Simulation summary

Crystal	Space group	Case	measured	Theory	Result
ordered LiCl$_{0.75}$Br$_{0.25}$	Cmmm	-	-	vdW-DF2	harmonic mean of the directional hole effective masses 0.982 m_0; arithmetic mean of the Voigt and Reuss shear moduli 19.37 GPa; Young's modulus E in the Hill approximation 48.55 GPa
Ba$_2$SbVO$_6$	Amm2	-	-	PET-OMat-S (machine-learned potential)	softest optical mode frequency at q = 0 (negative if unstable) -119.9 cm⁻¹
HfTa$_2$NbC$_4$	Cmmm	+3% uniaxial deformation along [100]	-	r2SCAN+rVV10	density of states within about 0.2 eV of the Fermi energy 0.283 states/eV per atom; strain-induced change in total energy 14.75 meV atom⁻¹; uniaxial stress σ (positive in tension) 13.84 GPa
Ti$_3$Co$_3$Si$_2$Ge	P$\bar{6}$	-	-	MS2	density of states within about 0.2 eV of the Fermi energy 0.610 states/eV per atom; spin polarisation near the Fermi level 13.58 %; maximum site-projected spin moment 0.295 μ_B
HfSi5C4Ge2	Pmm2	+1.6% biaxial strain in the (100) plane	-	PBE	longest Ge bond length in the first coordination shell 2.437 Å; strain perpendicular to the (100) plane -0.991 %
Hf$_3$Zr$_3$N$_4$O$_6$	Cm	-	-	RPBE	computed E$_{gap}$ 2.9 eV
InBNSb	Cm	-	-	PBE+D3(BJ)	density of states within about 0.2 eV of the Fermi energy 0.347 states/eV per atom; average band velocity magnitude at E$_F$ 6.559 10⁵ m/s
C (carbon)	R$\bar{3}$m	+1% uniaxial deformation along [11$\bar{2}$0]	unstrained C (Fd-3m): volume 5.67 Å³/atom (293 K, diffraction)	GFN1-xTB (tight binding)	cell volume per atom 9 Å³/atom
In$_2$GaAlN$_4$	P3m1	ε$_{biax}$ = +1% in the (0001) plane, all other strains zero	-	PBEsol	m$_e$* 0.09 m_0
HfZrTiN$_3$	P3m1	+0.5% (0001) biaxial strain	-	SCAN	density of states within about 0.2 eV of the Fermi energy 0.333 states/eV per atom
half-Heusler NiMnSb	F-43m	-	saturation moment per atom 1.28 μB (C1b)	PBE	net magnetization 1.3 μB per atom
VNbO$_4$	I$\bar{4}$m2	-1.5% uniaxial deformation along [001]	-	PBE	avg. transverse strain ε$_T$ 0.395 %
rock-salt magnesium sulfide	Fm$\bar{3}$m	under an applied pressure of 5 GPa	-	PBEsol	computed E$_{gap}$ 2.8 eV
In$_2$GaSb$_3$	P3m1	-	-	PBEsol	E$_f$ -0.1 eV atom⁻¹
CoAl (cobalt aluminide)	Pmm2	input geometry: Pmm2, No. 25	CoAl (B2, Pm-3m): density 6.14 g/cm³ (from lattice parameters)	PBE	cell length a 3.070 Å; length of lattice vector b 4.039 Å; length of lattice vector c 7.897 Å; ρ 5.827 g/cc; avg. NN distance r$_{NN}$ 2.430 Å; shortest Co–X distance (X any atom) 2.388 Å
GaSe	-	sheet	-	PBE	ionization energy 5.8 eV
ordered InTe$_{0.5}$Se$_{0.5}$	P$\bar{6}$m2	+3% (0001) biaxial strain	-	r2SCAN+D3(BJ)	strain perpendicular to the (0001) plane -2.375 %
Ge$_2$Sn	P3m1	-	-	SevenNet-l3i5 (machine-learned potential)	cell volume per atom 27 Å³/atom
ordered Ge$_{0.75}$Si$_{0.25}$O$_2$	C2/m	-	-	PBEsol	m$_e$* 0.29 m_0
Al$_4$HfZrC$_5$	R3m	+2.4% (0001) biaxial strain	-	vdW-DF2	density of states within about 0.4 eV of the Fermi energy 0.153 states/eV per atom
rock-salt MgSe	Fm-3m	-	MgSe (zinc blende, F-43m): band gap 4.05 eV (300 K)	HSE06@PBE	computed E$_{gap}$ 2.7 eV
SrEu$_3$O$_4$	Pm$\bar{3}$m	-	-	MACE-MPA-0 (machine-learned potential)	longitudinal sound speed in the polycrystalline material 4.721 km s⁻¹; transverse acoustic velocity v$_T$ in polycrystalline form 2.817 km s⁻¹; Debye temperature derived from elastic moduli 362.6 K
CsRbH2	R-3m	-	-	WC	computed minimum direct band gap 2.433 eV
ZnTiCSe	R3m	-	-	PBE	arithmetic mean of the Voigt and Reuss shear moduli 24.39 GPa; Young's modulus E in the Hill approximation 63.62 GPa; elastic stiffness c11 109.6 GPa; elastic stiffness c12 36.85 GPa; elastic stiffness c13 26.06 GPa